First-principles data

When orthorhombic samarium oxycarbonate [Pbcn] is calculated with r2SCAN, the modulus of rigidity is 47 GPa and the Young's modulus is 122 GPa. We ran r2SCAN on Bi9Sc6Ga8IrO36 [P2] and found that its net spin moment is 0.00 μB per atom. When Ni2RuRe3O11F [Cm] is calculated with r2SCAN, the modulus of rigidity is 93 GPa and the Young's modulus is 246 GPa. We ran HSE06 on ZnCN2 [I-42d] and found that its computed VBM–CBM gap is 4.90 eV. In the lab, it shows a band gap of 4.32 eV (indirect gap).